Calculated properties

LAK run on AlOCl (Pmmn) finished: formation energy = -2.63 eV/atom; vs lab value: formation enthalpy = -794.8 kJ/mol (powder, 298 K, solution calorimetry)
PBE0 run on barium sulfate (BaSO4) (Pnma) finished: lattice constant a = 8.904 Å, lattice constant b = 5.505 Å, lattice constant c = 7.194 Å; vs lab value: a = 8.884, b = 5.457, c = 7.157 Å (diffraction, on the paper's own axes)